At the PBEsol level, HfTiAl6 in P-6m2 shows a formation enthalpy of -0.3 eV atom⁻¹. At the MACE-MPA-0 (machine-learned potential) level, GaAlInB2N5 in Cm shows a formation enthalpy of -0.5 eV atom⁻¹. Measurements on GaP (F-43m) find a smallest direct gap of 2.76 eV (300 K). According to rSCAN, zinc-blende gallium phosphide has a computed direct gap Eg,dir of 2.256 eV. According to PBEsol+D3(BJ), ordered Cd2Sn0.5Si0.5O4 in I-4, no. 82 has a hole effective mass (harmonic mean over directions) of 2.984 m₀. According to r²SCAN+SOC, ordered Cu3Sn0.5Ge0.5 in P-6m2, no. 187 has a formation enthalpy of 0.0 eV atom⁻¹. According to GFN1-xTB (tight binding), ordered Ge0.1Si0.9 in R3m, no. 160 has an average volume per atom of 22 Å^3/atom. According to LDA, AlBAs2 in P-4m2, no. 115 (-1% equibiaxial strain in (100)) has a computed energy gap of 0.4 eV. At the HSE06 level, Na3AgBr3I in Cm shows a computed energy gap of 4.1 eV. According to HSE06, ordered CdGe0.5Si0.5As2 in I-4, no. 82 has a conduction-band effective mass of 0.06 m₀. At the PBEsol level, Ba4ClF7 in Pm shows a Hill shear modulus of 9.52 GPa, an E_VRH of 25.75 GPa, a ν_VRH of 0.353, a polycrystalline longitudinal sound velocity of 2.917 km/s and an isotropic aggregate VS of 1.391 km/s. According to BEEF-vdW, AgLaZnCa in P4mm, no. 99 has an electronic DOS in a window of about ±0.2 eV centered on the Fermi energy of 0.878 states/eV per atom. According to PBEsol, PbNa2OTe in P4/mmm, no. 123 has a Hill shear modulus of 28.40 GPa, an E_VRH of 71.09 GPa, a C11 of 79.25 GPa, a C12 of 32.31 GPa, a C13 of 26.23 GPa and a C33 of 103.1 GPa. At the vdW-DF2 level, Li2PtSn in F-43m (remark: without LO-TO splitting) shows a top zone-centre optical mode of 316 cm⁻¹. According to AM05, GaRh2Ta in P4/mmm, no. 123 has an electronic DOS in a window of about ±0.2 eV centered on the Fermi energy of 0.466 states/eV per atom and a ⟨vF⟩ of 6.179 10⁵ m/s. At the PBEsol level, PdAu3 in P63/mmc, no. 194 (fixed Au3Cu cell) shows a basal-plane ρe-ph at 300 K of 2.195 μΩ-cm, a c-axis resistivity due to electron-phonon scattering at 300 K of 2.676 μΩ-cm, an electron-phonon interaction constant lambda of 0.105 and an electronic mean free path at T = 300 K of 43.72 nm. According to HSE06, ordered MgP0.5As1.5 in Cmc21, no. 36 has a computed energy gap of 1.3 eV. At the r2SCAN level, Sn2AgCu3Y4 in Cm, no. 8 shows an average distance between Cu and its 9 nearest neighbours of 2.866 angstrom and an average distance between Ag and its 9 nearest neighbours of 2.899 angstrom. According to PBEsol, VRuIr6 in P4/mmm has a lowest zone-center optical phonon frequency (negative if imaginary) of 114.1 cm⁻¹, a basal-plane ρe-ph at 300 K of 12.43 μΩ-cm, a c-axis resistivity due to electron-phonon scattering at 300 K of 12.84 μΩ-cm, an electron-phonon interaction constant lambda of 0.422 and an electronic mean free path at T = 300 K of 5.820 nm. At the HSE06 level, Ti2PdPtZn2In2 in P-4m2 shows a formation enthalpy of -0.5 eV atom⁻¹. At the MACE-MPA-0 (machine-learned potential) level, MgPdGa in I4mm shows a B0 of 75 GPa. According to PET-MAD-S 1.6 (machine-learned potential), Ga5N3P2 in R3m (remark: without LO-TO splitting) has a top zone-centre optical mode of 668 cm⁻¹. At the r2SCAN level, WZn2CdAs4 in I-42m, no. 121 (fixed MgZn2WAs4 cell) shows an electronic DOS in a window of about ±0.2 eV centered on the Fermi energy of 0.137 states/eV per atom. In the lab, GaTe0.5Se0.5 (alloy, monoclinic, C2/m) shows a band gap of 1.8 eV (nanostructure, photoluminescence). According to GW (G0W0 from r²SCAN), Ga2TeSe in P-6m2 (+1.2% uniaxial strain along [11-20]) has a computed energy gap of 1.2 eV. According to HSE06, ordered AlP0.8Sb0.2 in R3m, no. 160 (fixed Al5As4Sb cell) has a computed energy gap of 1.0 eV. According to SevenNet-l3i5 (machine-learned potential), Ag4PdCa in F-43m, no. 216 (+0.5% equibiaxial strain in (111)) (remark: without LO-TO splitting) has a top zone-centre optical mode of 233 cm⁻¹. According to PBEsol, PdZr8 in I4/mmm, no. 139 (fixed Ta8Pd cell) has a computed energy gap of 0.0 eV. According to r2SCAN, SnCd4Te5 in Immm, no. 71 (fixed Pb4SnTe5 cell) (remark: without LO-TO splitting) has a top zone-centre optical mode of 100 cm⁻¹. At the r²SCAN+rVV10 level, MnCdSe2 in Pmm2, no. 25 (remark: not the ground state) shows an average volume per atom of 27 Å^3/atom. According to PBEsol+SOC, PdTiTe4 in P-3m1, no. 164 (remark: doubtful: the average over energy may be far from the value at the Fermi level itself, and can even change the other way) has an electronic DOS in a window of about ±0.2 eV centered on the Fermi energy of 0.657 states/eV per atom. At the PET-OMat-S (machine-learned potential) level, InPdCuLa in R3m, no. 160 shows a Hill shear modulus of 24.78 GPa, an E_VRH of 66.01 GPa, a C11 of 108.8 GPa, a C12 of 60.98 GPa, a C13 of 41.14 GPa and a C33 of 91.92 GPa. According to rVV10, Sc2In2Se5S in Cm (on the lattice of Y2In2Se5S) has a lowest zone-center optical phonon frequency (negative if imaginary) of 30.78 cm⁻¹. At the SCAN0 level, GeSi7 in Amm2 shows a computed energy gap of 1.9 eV.